IrPb2 [Fm-3m, #225]
functional: LDA (VWN)
density of states within about 0.4 eV of the Fermi level: 0.488 states/eV per atom

ordered Mg0.25Hg0.25Zn0.5Te [I-42m, #121]
functional: PET-OMat-S+D3(BJ) (machine-learned potential)
volume: 31.0 Å³/atom

copper(I) chromite [Cmcm, #63], -1.5% [100] uniaxial strain
functional: r2SCAN meta-GGA
volume: 10.7 Å³/atom
expt.: unstrained CuCrO2 (R-3m): volume 10.91 Å³/atom (diffraction)

NiTeSe [P3m1, #156]
functional: r2SCAN meta-GGA
calculated band gap: 0.00 eV

ordered Ga0.75Al0.25As0.5Sb0.5 [R3m, #160]
functional: GGA-PBEsol
formation energy: -0.19 eV/atom

ScMnPt2 [I4/mmm, #139]
functional: r2SCAN meta-GGA
remark: without LO-TO splitting
highest zone-center phonon: 272 cm-1

rhombohedral perovskite lanthanum gallium oxide, -1% [0001] uniaxial strain
functional: r2SCAN meta-GGA
volume: 11.8 Å³/atom
expt.: unstrained LaGaO3 (R-3c): volume 11.91 Å³/atom (diffraction)

LaPdIn2Si [Imm2]
functional: r2SCAN meta-GGA
density: 7.524 g/cm³
mean distance to the nearest neighbour: 2.739 Å
lattice constant a: 4.310 Å
lattice constant b: 4.441 Å
lattice constant c: 11.60 Å
mean distance from the In site to its first shell of neighbours: 2.744 Å

Ga3P2As [P3m1, #156], -3% isotropic strain within the (0001) plane
functional: r2SCAN meta-GGA
energy relative to the unstrained cell: 25.05 meV/atom
mean in-plane stress, positive in tension: -6.578 GPa

ordered Sc0.2In0.6Al0.2N [R3m, #160], uniaxially strained by +3% along [1-100], zero transverse strain
functional: SevenNet-l3i5 (machine-learned potential)
remark: without LO-TO splitting
highest zone-center phonon: 688 cm-1

SrMgAg2In2 [P-3m1]
functional: r2SCAN meta-GGA
calculated band gap: 0.00 eV

Ni3CuAl2 [P3m1, #156]
functional: EAM (force field)
remark: doubtful: it relaxed to a cell whose proportions differ from the given one's by over 8%
volume: 12.8 Å³/atom

AlAsO4 [I-4], +2% biaxial strain in the (001) plane
functional: r2SCAN meta-GGA
calculated band gap: 5.22 eV

K2MgSiS4 [I-42m, #121]
functional: r2SCAN+D3(BJ)-ATM
hole mass (harmonic mean over directions): 1.379 m_e

PdSe2F [C222_1, #20]
functional: GGA-PBEsol
density of states within about 0.2 eV of the Fermi level: 0.546 states/eV per atom

zinc silicon nitride [R-3m, #166]
functional: GGA-PBEsol
remark: doubtful
lattice thermal conductivity along the c axis at 300 K: 5.343 W/(m K)

RbHgScF6 [P312, #149], -1.2% [11-20] uniaxial strain
functional: PET-OMat-S+D3(BJ) (machine-learned potential)
volume: 19.3 Å³/atom

AgCu2Ga [P-6m2, #187]
functional: PET-OMAD-S (machine-learned potential)
volume: 13.8 Å³/atom

CaAl2C2 [P-3m1, #164]
functional: PET-OMAD-S (machine-learned potential)
remark: without LO-TO splitting
highest zone-center phonon: 577 cm-1

CuAg [P-6m2]
functional: HSE06 hybrid DFT
formation energy: 0.11 eV/atom

antiperovskite Ca3SnO, +0.75% isotropic strain within the (110) plane
functional: GGA-PBEsol
remark: without LO-TO splitting
highest zone-center phonon: 295 cm-1

CaB2SiO6 [R-3, #148], +1% isotropic strain within the (11-20) plane
functional: RS-DDH
calculated smallest direct gap: 9.508 eV

Co9Ni2Ir [P-62m, #189]
functional: HSE06 hybrid DFT
remark: doubtful: the run may have ended in a false, metastable or unconverged electronic or spin state
density of states within about 0.4 eV of the Fermi level: 0.427 states/eV per atom
spin polarisation near the Fermi level: -48.16 %
largest spin moment on one atom: 2.103 μB
energy of mixing from Co3Ni and Co3Ir in the P-6m2 structure: 26.19 meV/atom

NbSi [Pm-3m]
functional: GGA-PBEsol
volume: 15.3 Å³/atom

ZnAl6SiN8 [P-42m, #111]
functional: PET-MAD-S 1.6 (machine-learned potential)
lowest optical phonon at the zone centre (negative if imaginary): 183.6 cm⁻¹
mean lattice thermal conductivity at 300 K: 62.02 W/(m K)
lattice thermal conductivity across the c axis at 300 K: 65.83 W/(m K)
lattice thermal conductivity along the c axis at 300 K: 54.39 W/(m K)
mean lattice thermal conductivity at 300 K with a single isotope of each element: 65.00 W/(m K)

AgCuSn [I4mm]
functional: GGA-PBEsol
remark: without LO-TO splitting
highest zone-center phonon: 173 cm-1

SnGeBi2Te5 [R3m, #160]
functional: SCAN+rVV10
formation energy: -0.12 eV/atom

MgHfIrAl [F-43m, #216]
functional: GGA-PBEsol
static dielectric constant: 35.2

Sn2ZrS3Se3 [P3m1, #156], P = 2 GPa
functional: rVV10
lowest optical phonon at the zone centre (negative if imaginary): 25.24 cm⁻¹

Mn3Pt [R-3m, #166]
functional: r2SCAN meta-GGA
magnetic moment: 2.70 μB/atom

ordered PbS0.75Te0.25 [Cmmm, #65]
functional: HSE06 hybrid DFT
density: 7.652 g/cm³
mean distance to the nearest neighbour: 3.007 Å
lattice constant a: 8.642 Å
lattice constant b: 12.23 Å
lattice constant c: 4.322 Å
mean distance from S to its 6 nearest neighbours: 3.025 Å

Ti3Al2 [R-3m]
functional: GGA-PBEsol
elastic constant C13: 53.62 GPa
elastic constant C33: 219.3 GPa
elastic constant C44: 70.17 GPa
largest spin moment on one atom: 0.385 μB
Poisson's ratio (Hill average): 0.316
longitudinal speed of sound in a polycrystal: 6.695 km/s